Computed values

Calculations on Mn2VGe [Fm-3m] with DFT-r2SCAN yield a largest atomic moment of 3.48 μB, a magnetisation of 1.03 T and a size of the spin polarisation at Fermi level of 46 %.
With DFT-r2SCAN, we obtain for the neutral S vacancy in Cd3 Cu6 Ge2 S12 Sn1 [I-42m, #121] (S-rich growth conditions) a formation energy of 1.71 eV.
Calculations on Mo2 Ta1 Ti2 [R-3m, #166] with DFT-r2SCAN yield a density of 9.48 g/cm³, an energy above competing phases of -5 meV/atom, a cohesive energy of 5.85 eV/atom and a states at Fermi level of 1.10 per eV per atom.
Calculations on Br3 Ca1 Tl1 [Cmcm, #63] with r2SCAN's harmonic phonons yield a zero-point shift of the gap at a fixed lattice, with r2SCAN's phonons of -202 meV and a shift of the gap at 300 K at a fixed lattice, with r2SCAN's phonons of -508 meV.
With the study of doping limits (r2SCAN, against HSE06's band edges), we obtain for Ag2 Be1 Se4 Si1 [Pc, #7] a p-type doping limit above the valence-band top of 0.05 eV and a n-type doping limit below the conduction-band bottom of 1.137 eV.
Calculations on a Cu dopant on a Ca site in Bi2 Ca4 O1 [I4/mmm, #139] with the study of a defect (r2SCAN+rVV10, against HSE06's band edges) yield a defect's formation energy in mid-gap, under the growth that favours it of 1.14 eV.
Calculations on Ga1 Ir2 O6 [P321, #150] with DFT-r2SCAN yield a computed band gap of 0.00 eV.
Calculations on Co1 Ga4 [R-3m, #166] with r2SCAN+rVV10 yield a density of 6.88 g/cm³, an energy above competing phases of 86 meV/atom, a cohesive energy of 3.49 eV/atom and a states at Fermi level of 0.33 per eV per atom.
With a hydrogen-like model (on r2SCAN's band mass), we obtain for a Tl dopant on a Zn site in Ge1 P4 Si1 Zn2 [I-4, #82] (remark: a hydrogen-like estimate) a defect's donor level, below the conduction-band bottom of 0.05 eV and a defect's deepest level, from the nearer band edge of 0.05 eV.
With DD-r2SCANH with spin-orbit coupling, we obtain for sulvanite-type Cu3TaTe4 an excess of the least direct gap over the band gap by DD-r2SCANH of 0.63 eV.
With DFT-r2SCAN, we obtain for a (2 0 -1)-oriented monoclinic NbTe2 surface a work function of 4.99 eV.
Calculations on N5 Ti4 Y1 [I4/m, #87] with DFT-r2SCAN yield a shear modulus of 161 GPa and a Young's modulus of 397 GPa.
With RPA, on RPBE's structures, we obtain for the (110) surface of HfTa3Si2 [Fmm2] an adsorption energy of CO in the RPA of -1.90 eV.
Calculations on B1 N1 Zr3 [Cmcm, #63] with DFT-r2SCAN yield a bulk modulus of 175 GPa.
Measurements on TiO2 (anatase, I41/amd) find a mean surface energy of 0.7 J/m². Calculations on a (2 1 3)-oriented anatase TiO2 surface [I41/amd, #141] with r2SCAN+rVV10 yield a surface energy of 1.08 J/m2.
Calculations on MgAl2Se4 [R-3m] with the study of doping limits (r2SCAN+rVV10, against HSE06's band edges) yield a n-type doping limit below the conduction-band bottom of 0.45 eV and a p-type doping limit above the valence-band top of 0.62 eV.
Calculations on Ag16Sn7WTe8S16 [Fmm2] (element: Sn) with r2SCAN+rVV10 yield a range of the isomer shifts of ¹¹⁹Sn's sites of 0.30 mm/s and a quadrupole splitting of ¹¹⁹Sn of 0.83 mm/s.
Calculations on TbScO3 [Pnma] with r2SCAN (on a learned potential's structures, which DFT didn't relax again where its forces were small, with any size correction from that potential's own relaxations) yield a migration barrier for interstitial Cu along the easiest path of 0.402 eV.
With DFT-r2SCAN, we obtain for TaNbV2Ni2 [Amm2] a volume of 13.8 Å³/atom.
With r2SCAN+rVV10, we obtain for the (1-11) surface of NbBrCl4 [P-1] a surface energy of 0.13 J/m2.
With DFT-r2SCAN, we obtain for Ba1 Cd1 O2 [Pnma, #62] a formation energy of -2.06 eV/atom.
With DD-r2SCANH with spin-orbit coupling, we obtain for Mg4 O5 Zn1 [C2/m, #12] an excess of the least direct gap over the band gap by DD-r2SCANH of 0.33 eV.
Calculations on Bi2Pt2O7 pyrochlore with DFT-HSE06 yield a net magnetic moment of 0.00 μB/atom.
Calculations on Os1 Re1 [P-6m2, #187] with DFT-r2SCAN yield a formation energy of -0.09 eV/atom.
Calculations on Ca3 O7 V2 [Cmc21, #36] with r2SCAN+U yield a lowest optical vibration at Γ of 113 cm⁻¹.
In experiments on Cu4 Se4 Ti1 (cubic, sulvanite-related 2x2x2 superstructure, F-43c), the band gap is 1.15 eV (film, spectroscopic ellipsometry). Calculations on Cu4 Se4 Ti1 [I-42m, #121] with r2SCAN+rVV10 yield a computed band gap of 1.41 eV.
With DFT-r2SCAN, we obtain for Ag1 La1 Si2 [Cmcm, #63] a mean energy of a set of vacancies of 1.25 eV.
With r2SCAN+rVV10, against HSE06's band edges, we obtain for a Sb dopant on a Te site in zinc-blende MgTe a defect's donor level, below the conduction-band bottom of 2.84 eV, a defect's acceptor level, above the valence-band top of 1.22 eV and a defect's deepest level, from the nearer band edge of 1.22 eV.
With r2SCAN with spin-orbit coupling, we obtain for Sr3SbBO3 [P63/mmc] a share of Rashba's pattern in the conduction edge's spins in r2SCAN of 0.00 % and a valley splitting of the valence edge in r2SCAN of 0.000 meV.
When Cs1 Hg1 Se3 Y1 (Cmcm) is measured, the band gap is 2.54 eV (single crystal, (001) face, single-crystal optical absorption). With G0W0@r2SCAN, we obtain for Cs1 Hg1 Se3 Y1 [Cmcm, #63] (start: r²SCAN) a least direct gap by G0W0 from r2SCAN of 2.83 eV and an excess of the least direct gap over the band gap by G0W0 from r2SCAN of 0.00 eV.
Calculations on V5Mn6Ga [Immm] (no spin) with DFT-r2SCAN yield a shear modulus of 116 GPa and a Young's modulus of 301 GPa.
With DFT-r2SCAN, we obtain for Sr2Zr3O8 [C2/m] a bulk modulus of 115 GPa.